Computed values

When As substituting for Sb in Hf3Ti7Ga3Sb3 (P-62m) (1 in 6) is calculated with WC, the electronic density of states near the Fermi level (within about 0.4 eV) is 0.760 states/eV per atom.
We ran LDA on the neutral Y vacancy (VY) in YScB4 (P6/mmm, No. 191) (24-atom simulation cell) and found that its electronic density of states near the Fermi level (within about 0.4 eV) is 0.295 states/eV per atom.
We ran r2SCAN+SOC on ScHfIrRh (F-43m, No. 216) and found that its electronic density of states near the Fermi level (within about 0.4 eV) is 0.600 states/eV per atom.
When Mg2Y3Au3Zn (Cm, No. 8) is calculated with GGA-PBEsol (remark: doubtful: it relaxed to a cell whose proportions differ from the given one's by over 8%), the electronic density of states near the Fermi level (within about 0.4 eV) is 0.715 states/eV per atom.
We ran GGA-PBEsol on MgY2ZnCd3 (Cm, No. 8) and found that its electronic density of states near the Fermi level (within about 0.4 eV) is 0.615 states/eV per atom, its Hill shear modulus is 27.63 GPa, its isotropic Young's modulus in the Voigt–Reuss–Hill (VRH) scheme is 72.49 GPa, its maximum phonon frequency at Γ (simulation cell) is 271.6 cm-1, its ΔE_mix vs. C2/m MgY2Zn4 and C2/m MgY2Cd4 is 4.475 meV/atom and its Hill-averaged Poisson ratio is 0.312.
We ran GGA-PBEsol on a neutral Pd-on-Mg antisite in Mg2Sc3Pd3 (P63/mcm) (32-atom cell) and found that its electronic density of states near the Fermi level (within about 0.4 eV) is 0.752 states/eV per atom.
We ran HSE on TiWNi2Si2 (P2_1/m, No. 11) and found that its electronic density of states near the Fermi level (within about 0.4 eV) is 0.389 states/eV per atom.
When Sr2Pt3Sn (R-3m, No. 166) is calculated with LDA, the electronic density of states near the Fermi level (within about 0.4 eV) is 0.457 states/eV per atom.
We ran r2SCAN+rVV10 on paramontroseite VO2 (Pnma) and found that its electronic density of states near the Fermi level (within about 0.4 eV) is 0.399 states/eV per atom, its spin polarization ratio near the Fermi energy is 99.90 % and its maximum atom-resolved spin moment is 0.909 μ_B.
When MgPd7As2Te2 (I4/mmm) is calculated with optB88-vdW, the electronic density of states near the Fermi level (within about 0.4 eV) is 0.413 states/eV per atom.
When a neutral Au-on-Cu antisite defect (AuCu) (next to 1 Au, 1 Cu and 6 Sn) in AuCu3Sn2Bi2 (P3m1, No. 156) (32-atom simulation cell) is calculated with r2SCAN+SOC, the electronic density of states near the Fermi level (within about 0.4 eV) is 0.396 states/eV per atom.
We ran MS-PBEl on ordered Mo0.5W0.5IrRh3Ni3 (I-42m, No. 121) and found that its electronic density of states near the Fermi level (within about 0.4 eV) is 1.180 states/eV per atom, its spin polarization ratio near the Fermi energy is -8.11 % and its maximum atom-resolved spin moment is 0.617 μ_B.
We ran GGA-PBEsol on ordered In2Si0.75Ge0.25O (C2, No. 5) (remark: doubtful: the average over energy may be far from the value at the Fermi level itself, and can even change the other way) and found that its electronic density of states near the Fermi level (within about 0.4 eV) is 0.141 states/eV per atom.
We ran GGA-PBEsol on a substitutional Ta impurity at the Ti site (TaTi) in β-Ti3Au (1 of 24 replaced) and found that its electronic density of states near the Fermi level (within about 0.4 eV) is 1.036 states/eV per atom.
When a neutral Bi-on-Sb antisite defect (BiSb) in Ag4BiSb (F-43m, No. 216) (48-atom simulation cell) is calculated with HSE (remark: doubtful), the electronic density of states near the Fermi level (within about 0.4 eV) is 0.351 states/eV per atom.
When the neutral Pt vacancy (VPt) (site 1 of 4) in Nb2Pt9Au (P4/mmm, No. 123) (24-atom simulation cell) is calculated with rev-vdW-DF2, the electronic density of states near the Fermi level (within about 0.4 eV) is 0.548 states/eV per atom.
When Nb2WAlC2 (P6_3mc, No. 186) is calculated with OFR2, the electronic density of states near the Fermi level (within about 0.4 eV) is 0.403 states/eV per atom.
We ran HISS on the neutral Al vacancy (VAl) in Ba2AlTe4 (P2_1/m, No. 11) (28-atom simulation cell) (remark: doubtful) and found that its electronic density of states near the Fermi level (within about 0.4 eV) is 0.487 states/eV per atom.
When the neutral Sr vacancy (VSr) in SrPt3Ga2 (P6/mmm, No. 191) (36-atom simulation cell) is calculated with r²SCAN, the electronic density of states near the Fermi level (within about 0.4 eV) is 0.296 states/eV per atom.
When Cu2Sb-type MnAlGe (P4/nmm, No. 129) is calculated with LDA, the electronic density of states near the Fermi level (within about 0.4 eV) is 0.614 states/eV per atom, the spin polarization ratio near the Fermi energy is -44.07 % and the maximum atom-resolved spin moment is 1.666 μ_B. When it is measured, the ordered moment is 1.4 μB (powder, for Mn, neutron diffraction).
When Ba3Ta4O12 (Im-3m, No. 229) is calculated with HISS, the electronic density of states near the Fermi level (within about 0.4 eV) is 0.139 states/eV per atom.
When a substitutional La impurity at the Ca site (LaCa) in Ca2Ni4InSb3 (C222, No. 21) (1 of 6 replaced) is calculated with r2SCAN+SOC, the electronic density of states near the Fermi level (within about 0.4 eV) is 0.536 states/eV per atom.
We ran HSE on a neutral Cu-on-Pt antisite defect (CuPt) in RuPt2CuAl2 (P-4m2, No. 115) (24-atom simulation cell) and found that its electronic density of states near the Fermi level (within about 0.4 eV) is 0.409 states/eV per atom.
We ran rev-vdW-DF2 on Sb2SSeTe (P2_1/m, No. 11) and found that its electronic density of states near the Fermi level (within about 0.4 eV) is 0.068 states/eV per atom.
We ran HSE06+D3(BJ) on a neutral Mo interstitial (Mo_i) in Ta3MoS7Se (R3m, No. 160) (36-atom simulation cell) (remark: doubtful: the cells may differ in a second way, such as a distortion that only some of them made, so their differences needn't come from the stated change) and found that its electronic density of states near the Fermi level (within about 0.4 eV) is 0.451 states/eV per atom.
When a neutral In-on-Pd antisite defect (InPd) (site 4 of 4) in Pd9In2Sb (P4/mmm, No. 123) (24-atom simulation cell) is calculated with HSE, the electronic density of states near the Fermi level (within about 0.4 eV) is 0.212 states/eV per atom.
We ran r²SCAN on Pt5Cu3 (R-3m, No. 166) and found that its electronic density of states near the Fermi level (within about 0.4 eV) is 0.686 states/eV per atom.
We ran rev-vdW-DF2 on HfTiBi (Pnma, No. 62) and found that its electronic density of states near the Fermi level (within about 0.4 eV) is 0.807 states/eV per atom.
We ran HSE12 on Y3ZrRh4 (P4/mmm, No. 123) and found that its electronic density of states near the Fermi level (within about 0.4 eV) is 0.389 states/eV per atom.
We ran WC on SnGe11 (C222) and found that its electronic density of states near the Fermi level (within about 0.4 eV) is 0.059 states/eV per atom.
We ran LDA on a substitutional Pb impurity at the Ga site (PbGa) (site 2 of 2) in Sc9Ga3O2 (P-3m1, No. 164) (1 of 6 replaced) and found that its electronic density of states near the Fermi level (within about 0.4 eV) is 0.882 states/eV per atom.
We ran HSE on Ti3Ta4VC4 (P3m1, No. 156) and found that its electronic density of states near the Fermi level (within about 0.4 eV) is 0.431 states/eV per atom.